* OsO2 in P42/mnm, no spin: r²SCAN volume 10.6 Å³ per atom [observed: OsO2 (P42/mnm): volume 10.75 Å³/atom (diffraction)]
* Ag6Re2O8TeSe in P2_1, #4: r²SCAN volume 20.1 Å³ per atom